{"compound": "BaAuZnIn", "space_group": "R3m, rhombohedral", "system": "Zn_Au⁰ center, 32 atoms/cell", "method": "DFT-PBEsol", "electronic density of states near the Fermi level (within about 0.4 eV) [states/eV per atom]": 0.648}
{"compound": "V3Mn2Fe", "space_group": "P4/mmm, tetragonal", "method": "DFT-r2SCAN", "remark": "doubtful", "a [Å]": 2.980, "unit-cell parameter c [Å]": 8.962, "mass density [g/cc]": 6.645, "mean nearest-neighbour (NN) spacing [Å]": 2.574, "shortest interatomic distance d_min [Å]": 2.568}
{"compound": "IrSn", "space_group": "P-3m1, trigonal", "method": "DFT-HSE06", "electronic density of states near the Fermi level (within about 0.4 eV) [states/eV per atom]": 0.312}
{"compound": "UCoGa", "space_group": "P-62m, hexagonal", "method": "DFT-r2SCAN", "remark": "doubtful", "electronic density of states near the Fermi level (within about 0.4 eV) [states/eV per atom]": 0.923, "electron spin polarization in an energy window around EF [%]": 36.73, "maximum site-projected spin moment [Bohr magnetons]": 1.810}
{"compound": "NaCu4S4", "space_group": "P-3m1, trigonal", "system": "Vac_Cu⁰ center (4-fold site), 36-atom supercell, elemental reference states", "method": "DFT-r2SCAN", "formation energy [eV]": 0.93}
{"compound": "Ta2NbMo8", "space_group": "C2/m, monoclinic", "method": "PET-OMat-S (machine-learned potential)", "bulk modulus B0 [GPa]": 233}
{"compound": "Ba3In2Ge2", "space_group": "Immm", "method": "DFT-PBEsol", "θD from the mean sound velocity [K]": 194.5}
{"compound": "In5AlAs3Sb3", "space_group": "Amm2, orthorhombic", "system": "Se_As center (next to 6 In), 1 of 12 replaced", "method": "DFT-PBEsol", "a [Å]": 17.42, "b-axis length [Å]": 5.707, "unit-cell parameter c [Å]": 5.914, "avg. dopant–NN distance (6 neighbors) [Å]": 2.931, "atomic volume change ΔΩ/Ω0 [%]": 0.205}
{"compound": "HgZnS2", "space_group": "R3m, rhombohedral", "method": "DFT-HSE06", "theoretical widest gap in the density of states around EF [eV]": 1.413, "theoretical electronic gap between occupied and empty levels [eV]": 1.413}
{"compound": "BaZnAl2", "space_group": "R-3m", "system": "(11-20) surface, 6.5 Å film", "method": "DFT-PBEsol", "work function φ [eV]": 3.27}
{"compound": "Y4N2Te3 (010) surface", "space_group": "C2/m, monoclinic", "system": "6.1 Å thick film", "method": "AM05", "remark": "doubtful: it includes the strain energy of another functional's geometry", "surface formation energy [J/m2]": 0.94}
{"compound": "MgCdHg4S6", "space_group": "Cm, monoclinic", "method": "LAK", "electron band mass [m₀]": 0.13}
{"compound": "BaSO4", "space_group": "Pnma, orthorhombic", "method": "MACE-MPA-0 (machine-learned potential)", "enthalpy of formation [eV/atom]": -2.42, "measured": "formation enthalpy = -1465 kJ/mol (barite, 298 K)"}
{"compound": "SiO2", "space_group": "P1, triclinic", "system": "Pd_Si center (site 2 of 4), 1 of 8 replaced", "method": "DFT-r2SCAN", "avg. dopant–NN distance (4 neighbors) [Å]": 1.949, "atomic volume change ΔΩ/Ω0 [%]": -7.074}
{"compound": "AgCu7 (100) surface", "space_group": "I4/mmm, tetragonal", "system": "5.5 Å thick film", "method": "DFT-PBEsol", "work function φ [eV]": 4.68}
{"compound": "TaCoRu", "space_group": "Imma, orthorhombic", "method": "DFT-PBEsol", "remark": "doubtful: the cell and its end members may not have kept one structure", "excess enthalpy over a mechanical mixture of Fd-3m TaCo2 and Fd-3m TaRu2 [meV per atom]": -12.16}
{"compound": "Mn2VPO7", "space_group": "Cm, monoclinic", "system": "neutral interstitial vanadium, 33 atoms/cell", "method": "mTASK", "total magnetic moment per cell [Bohr magnetons]": 35, "maximum site-projected spin moment [Bohr magnetons]": 4.691}
{"compound": "Ta6WMo5", "space_group": "C2/m, monoclinic", "system": "vanadium substituting for Mo (site 3 of 3), 1 of 10 replaced", "method": "DFT-PBEsol", "substitution energy E_sub [eV]": 0.46}
{"compound": "CaIr2GaSi", "space_group": "P4/nmm", "system": "(100) surface, 4.1 Å film", "method": "PET-MAD-S 1.6 (machine-learned potential)", "surface formation energy [J/m2]": 1.49}
{"compound": "Sc2Cu3Ga", "space_group": "R-3m, rhombohedral", "system": "Al_Ga center, 1 of 4 replaced", "method": "DFT-PBEsol", "electronic density of states near the Fermi level (within about 0.4 eV) [states/eV per atom]": 0.821}
{"compound": "Al3Sb2As", "space_group": "Cmcm, orthorhombic", "method": "OFR2", "volume [Å3/atom]": 21.4}
{"compound": "Sr2Ag (100) surface", "space_group": "Pnma, orthorhombic", "system": "8.8 Å thick film", "method": "HISS", "remark": "doubtful: it includes the strain energy of another functional's geometry", "surface formation energy [J/m2]": 0.42}
{"compound": "MgO2", "space_group": "Pa-3, cubic", "system": "P_Mg center, 1 of 8 replaced", "method": "DFT-r2SCAN", "theoretical widest gap in the density of states around EF [eV]": 0.963, "theoretical electronic gap between occupied and empty levels [eV]": 0.000, "measured": "MgO2 (Pa-3): optical gap = 4.41 eV (nanostructure, UV-Vis absorption)"}
{"compound": "Ga6P3As2Sb", "space_group": "Pm, monoclinic", "system": "Vac_Ga⁰ center (site 1 of 6), 24 atoms/cell", "method": "DFT (LDA)", "remark": "doubtful: the moment doesn't fit the electron count, so bands are partly filled on this k-mesh", "total magnetic moment per cell [Bohr magnetons]": 0.694, "maximum site-projected spin moment [Bohr magnetons]": 0.198}
{"compound": "KNbO3", "space_group": "R-3, rhombohedral", "method": "SevenNet-0 (machine-learned potential)", "volume [Å3/atom]": 15.9, "measured": "KNbO3 (P4mm): volume = 12.98 Å³/atom (diffraction)"}
{"compound": "Ta12Sn3Au", "space_group": "Fm-3, cubic", "method": "PET-MAD-S 1.6 (machine-learned potential)", "bulk modulus B0 [GPa]": 151}
{"compound": "CsRb4I5", "space_group": "R-3m", "method": "DFT-r2SCAN", "enthalpy of formation [eV/atom]": -1.86}
{"compound": "Rh2CuGe", "space_group": "Fm-3m, cubic", "system": "Vac_Ge⁰ center, 32-atom supercell, elemental reference states", "method": "OFR2", "remark": "doubtful: it includes the strain energy of another functional's geometry", "formation energy [eV]": 3.38}
{"compound": "Zr2Ta2Rh", "space_group": "I4/mmm", "system": "(101) surface, 9.7 Å film", "method": "DFT-HSE06", "electronic density of states near the Fermi level (within about 0.2 eV) [states/eV per atom]": 0.695}
{"compound": "HfAuN", "system": "(010) film, about 10 Å thick (on the ordered crystal's own axes), with Hg for the outermost Au", "method": "DFT-PBEsol", "mean nearest-neighbour (NN) spacing [Å]": 2.323, "thickness t measured between outermost atomic centres [Å]": 8.691, "minimum distance d_min from a substitution site to any atom in the rest of the slab [Å]": 2.918}
{"compound": "ScMoO2", "space_group": "R-3m", "system": "(11-20) surface, 4.5 Å film", "method": "MACE-MPA-0 (machine-learned potential)", "surface formation energy [J/m2]": 0.93}
{"compound": "Sr2GeSe4", "space_group": "Ama2", "system": "As substituting for Se (3-fold site), 1 in 16", "method": "DFT-HSE06", "a [Å]": 10.37, "b-axis length [Å]": 10.67, "unit-cell parameter c [Å]": 7.486, "average distance from the impurity site to its closest neighbour [Å]": 2.405, "atomic volume change ΔΩ/Ω0 [%]": -0.056}